First-principles data

* HfPtSe4 (P2/m), (100) plane strained biaxially by +2.4%: PBE+D3(BJ) total energy per atom referenced to zero strain 8.854 meV atom⁻¹, mean in-plane stress σ_∥ (positive = tensile) 2.562 GPa
* Rb2Mg2SbBi (P4mm): PET-OMat-S (machine-learned potential) wavenumber of the lowest-lying optical phonon at the Brillouin zone centre (negative if imaginary) 55.18 cm^-1
* Cu2ZnSnS3Se (P1), +1.2% uniaxial strain along [010]: DFT-r2SCAN a-axis lattice constant 5.453 Å, lattice parameter b 5.553 Å, cell parameter along the c axis 6.696 Å, density ρ 4.888 g/cm^3, nearest-neighbor distance averaged over all atoms 2.338 Å, shortest Zn nearest-neighbour distance 2.341 Å
* K2GeAs2 (Ibam), (001) plane strained biaxially by +2%: HSE06@PBE calculated minimum direct band gap 1.620 eV
* In2GaAs3 (Imm2), (001) plane strained biaxially by +2%: SevenNet-l3i5 (machine-learned potential) mean atomic volume 28.2 Å3/atom
* tetragonal rutile tin dioxide, (001) plane strained biaxially by -1.6%: DFT-r2SCAN out-of-plane strain ε_⊥ for the (001) orientation 1.186 %
* Mo2Ti2CN3 (P3m1): MACE-MPA-0 (machine-learned potential) bulk modulus B 335 GPa
* ScYGa2N4 (Pm): PET-OMat-S (machine-learned potential) formation energy -1.00 eV per atom
* RbMnF4 (P2_1/c): PBE+U mean atomic volume 16.3 Å3/atom; vs expt.: volume = 15.33 Å³/atom (293 K, diffraction)
* Bi3Sb5 (R3m), (0001) plane strained biaxially by -0.75%: DFT-PBEsol mean atomic volume 31.6 Å3/atom
* Ag3AsS3 (R3c): PBE0 calculated minimum direct band gap 3.035 eV; vs expt.: smallest direct gap = 2.17 eV (optical absorption)
* CaCu5-type LaCo5: MACE-MPA-0 (machine-learned potential) mean atomic volume 14.6 Å3/atom; vs expt.: volume = 14.96 Å³/atom (diffraction)